First-principles data

Within r2SCAN+U, La2CrOI6 (P21/m) is found to have a magnetic moment of 0.00 μB per atom. Within r2SCAN+U+rVV10, Cl4I2NbW (P-1) is found to have a magnetic moment of 0.00 μB per atom. Cl2F4LiV (I4/mmm) was studied in r2SCAN+rVV10, where its volume equals 16.9 Å^3/atom. Ba10O (P-4) was studied in DFT (r2SCAN), where its volume equals 64.2 Å^3/atom. Within DFT (r2SCAN), Sr2CoGe2O7 (P-421m) is found to have a magnetic moment of 0.00 μB per atom. When Sr2CoGe2O7 (P-421m) is measured, the saturation moment per atom is 0.275 μB (in a saturating field, along c, 1.4 K, pulsed-field magnetization). LaCoSi (P4/nmm) was studied in DFT-PBEsol, where its ΔHf equals -0.72 eV per atom. C4Cd3N8Tl2 (C2/m) was studied in DFT (r2SCAN), where its volumetric mass density equals 5.57 g/cc, its E_compound − E_competing phases equals 25 meV/atom and its E_coh equals 4.47 eV per atom. Within r2SCANh, Ba2O6PbTi (P4mm) is found to have a calculated minimum vertical gap between the valence and conduction bands of 2.86 eV, a volumetric mass density of 7.28 g/cc and an E_compound − E_competing phases of 5 meV/atom. Within DFT-PBE, lithium auride (Fd-3m) is found to have a ΔHf of -0.49 eV per atom. CsIO6Pb (P312) was studied in hybrid DFT (HSE06), where its calculated minimum vertical gap between the valence and conduction bands equals 3.23 eV. Within hybrid DFT (HSE06), alpha-aluminium trifluoride is found to have a calculated minimum vertical gap between the valence and conduction bands of 10.24 eV, a volumetric mass density of 3.08 g/cc and an E_compound − E_competing phases of -3723 meV/atom. When it is measured, the band gap is 11.0 eV (approximate value) and the density is 3.197 g/cm³ (293 K). NaSrP (P-62m) was studied in LAK, where its volume equals 25.4 Å^3/atom. Within DFT (r2SCAN), Nd2O5Ti (Pnma) is found to have a volumetric mass density of 5.83 g/cc and an E_compound − E_competing phases of -24 meV/atom. AsCuK (P63/mmc) was studied in DFT (r2SCAN), where its K0 equals 42 GPa. Tl3TaS4 (I-43m) (start: r²SCAN) was studied in GW (G0W0@r2SCAN), where its calculated Eg equals 3.62 eV. In experiments on it, the optical gap is 2.6 eV (optical transmittance edge). O3RhSr (Imma) was studied in DFT (r2SCAN), where its first-stage gravimetric O2 release capacity equals 1.7 %. Within DFT (r2SCAN), TiTa2N2 (R-3m) is found to have a ΔHf of -1.34 eV per atom. Within DFT (r2SCAN), B2Ni3Zn (C2/m) is found to have a ΔHf of -0.29 eV per atom. Within DFT (r2SCAN), neptunium(IV) fluoride (I422) is found to have a volume of 13.8 Å^3/atom. Lu2Ni3ReSc2 (Pn-3m) was studied in DFT (r2SCAN), where its magnetic moment equals 0.00 μB per atom. Within DFT (r2SCAN), Al2LaY (P21/m) is found to have a ΔHf of -0.41 eV per atom. Within DFT-PBE, Al2Cr15Lu2 (R-3m) is found to have a K0 of 182 GPa. Within DFT (r2SCAN), CuMnS2 (Pna21) is found to have a magnetic moment of 1.00 μB per atom. O4Rb3Ru (P-1) was studied in DFT (r2SCAN), where its ΔHf equals -1.40 eV per atom.